Calculated properties

## Li3O4Ta in #12, (001)-plane biaxial strain: -3%, cell clamped out of plane
HSE results
calculated smallest direct gap: 3.774 eV
measured: unstrained Li3O4Ta (alloy, Fm-3m): smallest direct gap = 4.95 eV (diffuse reflectance)

## Cd5ZnSeS3Te2 in Cm
HSE results
volume: 28.1 Å³/atom

## O2W in #160
LDA results
lowest optical phonon at the zone centre (negative if imaginary): 505.6 cm⁻¹

## AuNb6Rh in #200
GGA-PBEsol results
lowest optical phonon at the zone centre (negative if imaginary): 84.11 cm⁻¹
electron-phonon coupling constant λ: 0.854
electrons' mean free path at 300 K: 1.746 nm

## Al3AsP2 in #44, external pressure of 2 GPa
MVS results
calculated smallest direct gap: 2.151 eV

## In3P3S3Tl2 in #6
GGA-PBEsol results
remark: doubtful: the gap is so narrow that the bands may be inverted
mean electron mass: 0.07 m_e

## AgLaOSe in #129
r²SCAN results
hole mass (harmonic mean over directions): 0.537 m_e

## CaCuGaPd in #160
GGA-PBEsol results
resistivity times mean free path, ρλ (mean over directions): 10.37 10⁻¹⁶ Ω m²
resistivity times mean free path, ρλ (in the basal plane): 8.112 10⁻¹⁶ Ω m²
resistivity times mean free path, ρλ (along c): 23.32 10⁻¹⁶ Ω m²
Poisson's ratio (Hill average): 0.299
longitudinal speed of sound in a polycrystal: 4.059 km/s
transverse speed of sound in a polycrystal: 2.174 km/s

## Au3Li in #123
r²SCAN results
density: 15.13 g/cm³
mean distance to the nearest neighbour: 2.766 Å
lattice constant a: 2.813 Å
lattice constant c: 8.292 Å
mean distance from the Li site to its 12 nearest neighbours: 2.772 Å

## fluorite CdF2 in #225, -0.75% [111] uniaxial strain
GGA-PBEsol results
lowest optical phonon at the zone centre (negative if imaginary): 215.4 cm⁻¹

## ordered KTe0.5Se1.5 in #9
GGA-PBEsol results
shear modulus (Hill average): 7.11 GPa
Young's modulus (Hill average): 18.21 GPa
Poisson's ratio (Hill average): 0.282
longitudinal speed of sound in a polycrystal: 2.520 km/s
transverse speed of sound in a polycrystal: 1.389 km/s

## Ag2BeHfSeTe3 in #1
r²SCAN results
lowest optical phonon at the zone centre (negative if imaginary): 29.11 cm⁻¹